Calculated properties

1. diopside (CaMgSi2O6) in C2/c: HSE06 theoretical smallest direct band-gap energy E_g,dir 7.03 eV
2. gallium aluminum nitride (Ga2AlN3) in Imm2: HSE06 theoretical smallest direct band-gap energy E_g,dir 3.77 eV, bandgap calculated with spin–orbit coupling (SOC) 3.77 eV, theoretical density 5.23 g cm⁻³, energy above the lowest-energy combination of other phases 15 meV per atom; vs experimental value: Ga2AlN3 (alloy, P63mc): band gap = 4.09 eV (film, photoluminescence peak)
3. Na4Sn3GeP4 in R3m: HSE06 theoretical smallest direct band-gap energy E_g,dir 1.55 eV
4. lutetium yttrium oxide (LuYO3) in R-3: HSE06+D3 theoretical smallest direct band-gap energy E_g,dir 6.12 eV, bandgap calculated with spin–orbit coupling (SOC) 6.03 eV, theoretical density 7.53 g cm⁻³, energy above the lowest-energy combination of other phases 45 meV per atom
5. fergusonite YTaO4 in C2/c: HSE06 theoretical smallest direct band-gap energy E_g,dir 5.87 eV, bandgap calculated with spin–orbit coupling (SOC) 5.71 eV; vs experimental value: band gap = 5.0 eV (transmittance), optical gap = 5.0 eV (single crystal, absorption edge from Tauc plots of polarized transmittance)
6. TaReO6 in P21: HSE06 theoretical smallest direct band-gap energy E_g,dir 2.32 eV
7. Th5N4H8 in P-1: HSE06 theoretical smallest direct band-gap energy E_g,dir 2.31 eV, bandgap calculated with spin–orbit coupling (SOC) 2.14 eV
8. CaGeO3 in I41/a: HSE06 theoretical smallest direct band-gap energy E_g,dir 4.69 eV, bandgap calculated with spin–orbit coupling (SOC) 4.62 eV, theoretical density 4.39 g cm⁻³, energy above the lowest-energy combination of other phases 12 meV per atom; vs experimental value: density = 4.44 g/cm³ (garnet)
9. KCu2AsS4 in P3121: HSE06 theoretical smallest direct band-gap energy E_g,dir 2.12 eV, bandgap calculated with spin–orbit coupling (SOC) 2.07 eV, theoretical density 3.58 g cm⁻³, energy above the lowest-energy combination of other phases 16 meV per atom
10. aluminum vanadium selenide (AlV2Se4) in P-1: r2SCAN+rVV10 theoretical smallest direct band-gap energy E_g,dir 0.63 eV
11. lithium copper oxide (LiCuO2) in C2/m: r2SCAN+U+rVV10 theoretical smallest direct band-gap energy E_g,dir 0.96 eV
12. Cd3SiO5 in R3m: HSE06 theoretical smallest direct band-gap energy E_g,dir 1.96 eV
13. KAsTe in R-3m: HSE06 theoretical smallest direct band-gap energy E_g,dir 1.54 eV, bandgap calculated with spin–orbit coupling (SOC) 1.47 eV
14. CaCdBe(SO4)F4 in I-4m2: HSEsol theoretical smallest direct band-gap energy E_g,dir 6.61 eV, theoretical density 3.89 g cm⁻³, energy above the lowest-energy combination of other phases 29 meV per atom
15. potassium rhenium nitride (KReN2) in P63/mmc: HSE06 theoretical smallest direct band-gap energy E_g,dir 2.31 eV, bandgap calculated with spin–orbit coupling (SOC) 0.27 eV
16. bismuth tungsten oxide (Bi2W2O9) in Pbcn: HSE06 theoretical smallest direct band-gap energy E_g,dir 3.64 eV, bandgap calculated with spin–orbit coupling (SOC) 3.51 eV; vs experimental value: Bi2W2O9 (aurivillius-like): band gap = 3.0 eV
17. magnesium tantalum oxide (MgTa2O6) in P42/mnm: HSE06 theoretical smallest direct band-gap energy E_g,dir 4.48 eV; vs experimental value: band gap = 4.28 eV (absorption edge in optical transmission)
18. La4Y2Cu3P3O6 in Cmc21: HSE06 theoretical smallest direct band-gap energy E_g,dir 1.18 eV, bandgap calculated with spin–orbit coupling (SOC) 1.16 eV
19. Ac3BiS3 in R3c: r2SCAN+rVV10 theoretical smallest direct band-gap energy E_g,dir 0.91 eV
20. thallium vanadium oxide (Tl4V2O7) in P-3m1: HSE06 theoretical smallest direct band-gap energy E_g,dir 3.30 eV, bandgap calculated with spin–orbit coupling (SOC) 3.03 eV
21. Ta4Ni4In3Ga intermetallic in P-43m: PBEsol theoretical smallest direct band-gap energy E_g,dir 0.20 eV
22. tungsten molybdenum selenide (WMoSe4) in Pm: HSE06 theoretical smallest direct band-gap energy E_g,dir 1.82 eV; vs experimental value: WMoSe4 (alloy, P63/mmc): smallest direct gap = 1.56 eV (optical absorption at room temperature)
23. Al(PO3NH3)(SO4) in P3: HSE06 theoretical smallest direct band-gap energy E_g,dir 8.08 eV
24. magnesium niobium oxide (Mg2Nb2O7) in C2/m: r2SCANh theoretical smallest direct band-gap energy E_g,dir 4.96 eV, theoretical density 3.90 g cm⁻³, energy above the lowest-energy combination of other phases 66 meV per atom